DFT results

In experiments on Co2N (Pnnm), the volume is 9.52 Å³/atom (diffraction). Co₂N (Pnnm, no. 58) was studied in DFT (LDA), where its volume equals 8.6 Å³/atom. Within HISS, Be4Te3Se (Amm2) (+3% biaxial strain in the (010) plane) is found to have a volume of 22.7 Å³/atom. Within HSEsol, AlNbZr (P6₃/mmc, no. 194) is found to have a volume of 18.2 Å³/atom. Within rVV10, Sn3VS7Te (P3m1) (on the lattice of Sn3ZrS7Te) (remark: without LO-TO splitting) is found to have a highest zone-center phonon of 324 cm-1. Al₄Ni₃Pt (Cmmm, no. 65) was studied in DFT-HSE06, where its elastic Debye temperature equals 363.7 K. InAsS (P2₁/m, no. 11) was studied in BEEF-vdW (remark: without LO-TO splitting), where its highest zone-center phonon equals 277 cm-1. Cd₂BaCs₂Se₄ (C2/m, no. 12) (+2.4% axial strain in the [100] direction) was studied in BEEF-vdW, where its volume equals 38.2 Å³/atom. Within DFT-r2SCAN, Ag2Al2TeSe3 (C2) is found to have a volume of 26.1 Å³/atom. WMnCoGa (I4/mmm) was studied in MACE-MPA-0 (machine-learned potential), where its shear modulus (Hill average) equals 51.06 GPa, its Young's modulus (Hill average) equals 138.1 GPa, its highest zone-centre vibration of the computed cell equals 225.7 cm⁻¹, its Poisson's ratio (Hill average) equals 0.352, its longitudinal speed of sound in a polycrystal equals 4.327 km/s and its transverse speed of sound in a polycrystal equals 2.067 km/s. Within PET-OMat-S (machine-learned potential), Lu₂O₂Te (P3̄m1, no. 164) (-1% equibiaxial strain in (101̄0)) is found to have an energy relative to the unstrained cell of 2.296 meV/atom and a mean in-plane stress, positive in tension of -2.125 GPa. Cs2PuBrCl5 (Cm) was studied in DFT-PBEsol, where its density equals 4.369 g/cm³, its mean distance to the nearest neighbour equals 2.832 Å, its lattice constant a equals 12.91 Å, its lattice constant b equals 7.412 Å, its lattice constant c equals 6.091 Å and its β of the conventional cell equals 90.75 °. Within DFT (LDA), AlCrS₃ (Cmc2₁, no. 36) (using the CrAlSe₃ cell parameters) is found to have a largest spin moment on one atom of 2.776 μB.